C10H18Al2N2O12 (C2): calculated and measured properties

Volume. Experiment gives 8.45 Å³/atom (210 K, diffraction). Calculations give 8.19 Å³/atom with r2SCAN+rVV10.